Simulation summary

Ni9GaAl2 [P4/mmm], +1% uniaxial strain parallel to [100] by LDA → V/N 10.6 Å3/atom
A15 V3Sb [Pm-3n] by MACE-MPA-0 (machine-learned potential) → V/N 15.1 Å3/atom; vs experiment: volume 15.07 Å³/atom (diffraction)
LaFe8Si5 [I4/mcm] by PBE → V/N 12.8 Å3/atom
MgCdZn2O4 [P3m1], P3m1 atomic arrangement with 10% mixed pairs by MACE-MPA-0 (machine-learned potential) → V/N 13.4 Å3/atom
Zn3S2Se [Cm] by Stillinger-Weber (force field) → V/N 20.9 Å3/atom
NaAu2Ag2P4 [P-3m1] by PET-OMat-S (machine-learned potential) → V/N 21.6 Å3/atom
PZT 50/50 [I4mm] by PBE → V/N 13.9 Å3/atom
PbZnSeTe [R3m] by PBEsol → V/N 33.0 Å3/atom
cinnabar-type HgTe [P3121] by SevenNet-l3i5 (machine-learned potential) → V/N 29.9 Å3/atom; vs experiment: HgTe (F-43m): volume 34.01 Å³/atom (diffraction)
InGaAl2P4 [R3m], -0.75% uniaxial strain parallel to [0001] by PET-OMat-S+D3(BJ) (machine-learned potential) → V/N 21.4 Å3/atom
NiAl2B6 [R-3m] by PBE → V/N 8.4 Å3/atom
beta-pyrochlore CsOs2O6 by PBE → V/N 14.9 Å3/atom
Ba2LaRuSe6 [R-3], P = 1.5 GPa by PBE → V/N 28.8 Å3/atom
ordered Sn0.5Ge0.5Te [R-3m] by PBE+D2 → V/N 28.3 Å3/atom
MgZn3S2Se2 [P3m1], P = 2 GPa by PET-OMat-S (machine-learned potential) → V/N 21.9 Å3/atom
ordered InP0.5Sb0.5 [P3m1] by PBE → V/N 31.3 Å3/atom